HSE06 hybrid DFT gives MgHgZn2Te4 (P-4m2) (-0.75% uniaxial deformation along [100]) a computed minimum vertical band gap of 1.434 eV. HSE06@PBE gives ZrSiO4 (P4/nbm) a computed minimum vertical band gap of 5.569 eV. DFT-LDA gives cubic Cs3Sb (Fm-3m) (+2.4% uniaxial deformation along [110]) a computed minimum vertical band gap of 1.013 eV. Experiment gives unstrained Cs3Sb (alloy, Fd-3m) a band gap of 1.6 eV (300 K). LDA (VWN) predicts that RbBr (Pm-3m) (biaxially strained by -1% in the (001) plane) has a computed minimum vertical band gap of 4.297 eV. When unstrained RbBr (NaCl structure, Fm-3m) is measured, the band gap is 7.2 eV. r2SCAN meta-GGA gives CaY2Ta2O9 (I4/mmm) (at p = 4 GPa) a computed minimum vertical band gap of 2.791 eV. optB88-vdW gives K2TaNbO6 (P4mm) (+1.5% uniaxial deformation along [100]) a computed minimum vertical band gap of 2.252 eV. r²SCAN+D3(BJ) predicts that In2S3 (R-3m) has a computed minimum vertical band gap of 1.409 eV. As measured, In2S3 (β, tetragonal, spinel type, I41/amd) has a smallest direct gap of 2.03 eV. rev-vdW-DF2 gives ordered Mg0.5Zn0.5O (R-3m) (+1% uniaxial deformation along [11-20]) a computed minimum vertical band gap of 2.242 eV. In the lab, Mg0.5Zn0.5O (alloy, P63mc) shows a band gap of 4.5 eV (film). HSE06@PBE predicts that 4H-SiC (P63mc) (biaxially strained by -0.5% in the (0001) plane) has a computed minimum vertical band gap of 4.405 eV. In experiments on unstrained SiC (cubic, F-43m), the smallest direct gap is 6.0 eV (300 K). HSE06@PBE predicts that GaAl3P2As2 (Pmm2) has a computed minimum vertical band gap of 2.150 eV. r2SCAN meta-GGA gives BaCaTi2O6 (Pmm2) a computed minimum vertical band gap of 2.747 eV. PBE+D3 predicts that SnCN2H5Br3 (Amm2) (at the lattice parameters of SnCN2H5I3) has a computed minimum vertical band gap of 1.748 eV. HSE06@PBE predicts that Al4P3As (Amm2) has a computed minimum vertical band gap of 2.140 eV. AM05 gives Na2GeO3 (Cmc21) a computed minimum vertical band gap of 3.459 eV. r²SCAN+rVV10 predicts that Bi2Te2S (R-3m) has a computed minimum vertical band gap of 0.562 eV. In the lab, it shows a band gap of 0.22 eV (polycrystal, from the Seebeck coefficient against temperature). PBE0@PBE predicts that gamma-InSe (+3% uniaxial deformation along [0001]) has a computed minimum vertical band gap of 1.460 eV. Experiment gives unstrained InSe (rhombohedral, R3m) a smallest direct gap of 1.35 eV. r²SCAN+rVV10 predicts that ZnCdPbO3 (P4mm) (at p = 6 GPa) has a computed minimum vertical band gap of 0.986 eV. HSE06 hybrid DFT gives LiGaMo2O8 (P-1) (-1.2% biaxial strain in the (010) plane) a computed minimum vertical band gap of 4.952 eV. DFT (PBE) gives ReO3-type WO3 (biaxially strained by -0.75% in the (001) plane) a computed minimum vertical band gap of 1.626 eV. In experiments on unstrained WO3 (P21/c), the smallest direct gap is 3.5 eV (direct optical gap, photoelectrochemical). BLYP gives Cs2SnF6 (Fm-3m) a computed minimum vertical band gap of 5.829 eV. HSE06 hybrid DFT gives rock salt GaN (at p = 10 GPa) a computed minimum vertical band gap of 4.691 eV. In experiments on GaN (2H, P63mc) at ambient pressure, the band gap is 3.4 eV. r²SCAN+D3(BJ) gives S (P3221) (biaxially strained by +0.75% in the (0001) plane) a computed minimum vertical band gap of 2.444 eV. DFT (PBE) predicts that ordered MgS0.5Se0.5 (P-4m2) (-1.6% uniaxial deformation along [001]) has a computed minimum vertical band gap of 2.881 eV. mBJ gives ordered HgS0.25Se0.75 (Cm) (at the lattice parameters of Cd4SSe3) a computed minimum vertical band gap of 0.185 eV. B3PW91 gives AsI3 (R-3) (at 1 GPa) a computed minimum vertical band gap of 3.137 eV. GW (G₀W₀@PBE) gives InScAl2O6 (Imm2) a computed minimum vertical band gap of 4.085 eV. PBE0@PBE gives Si (C2/m) (+3.6% uniaxial strain along [100]) a computed minimum vertical band gap of 1.749 eV. Experiment gives unstrained Si (phase not stated) a smallest direct gap of 3.45 eV (5 K, at Γ point). HSE06@PBE predicts that AlInO3 (R3c) (biaxially strained by -0.8% in the (0001) plane) has a computed minimum vertical band gap of 4.116 eV. DFT-LDA gives YAlP2 (P3m1) a computed minimum vertical band gap of 1.509 eV. LDA (VWN) gives YLuSe2F2 (R-3m) (under biaxial strain of +1.6% in the (0001) plane, other dimensions fixed) a computed minimum vertical band gap of 2.690 eV. r2SCAN meta-GGA predicts that xenotime YPO4 ([100]–[001] shear strain: +4.5%) has a computed minimum vertical band gap of 6.756 eV. Measurements on unstrained YPO4 (I41/amd) find an optical gap of 8.55 eV (powder, 7 K, exciton peak in VUV luminescence excitation spectrum). mBJ predicts that KScHf2O6 (Amm2) has a computed minimum vertical band gap of 4.795 eV.